Hf2ZrRh (space group P4/mmm), +0.8% uniaxial strain along [110] by PBEsol → volume per atom 19 A^3/atom
Ga$_{3}$AlN$_{4}$ (space group I-42m) by B1WC → calculated band-gap energy 3.5 eV [experiment: Ga3AlN4 (alloy, P63mc): band gap = 3.95 eV (film, 106 nm, 300 K, spectroscopic ellipsometry)]
rock-salt MgSe, -1.5% uniaxial strain along [111] by r2SCAN → isotropic average of the lattice thermal conductivity tensor at 300 K 11.43 W m⁻¹ K⁻¹, κ$_{lat}$ ⊥ c at 300 K 11.17 W m⁻¹ K⁻¹, lattice thermal conductivity κ$_{L}$ along c at 300 K 11.95 W m⁻¹ K⁻¹, isotopically pure lattice thermal conductivity κ$_{pure}$ at 300 K, averaged over x, y and z 11.83 W m⁻¹ K⁻¹
Cd$_{2}$Sn$_{4}$Se$_{5}$Te (space group P3m1), on the lattice of Pb2Sn4Se5Te by PBEsol → calculated band-gap energy 0.0 eV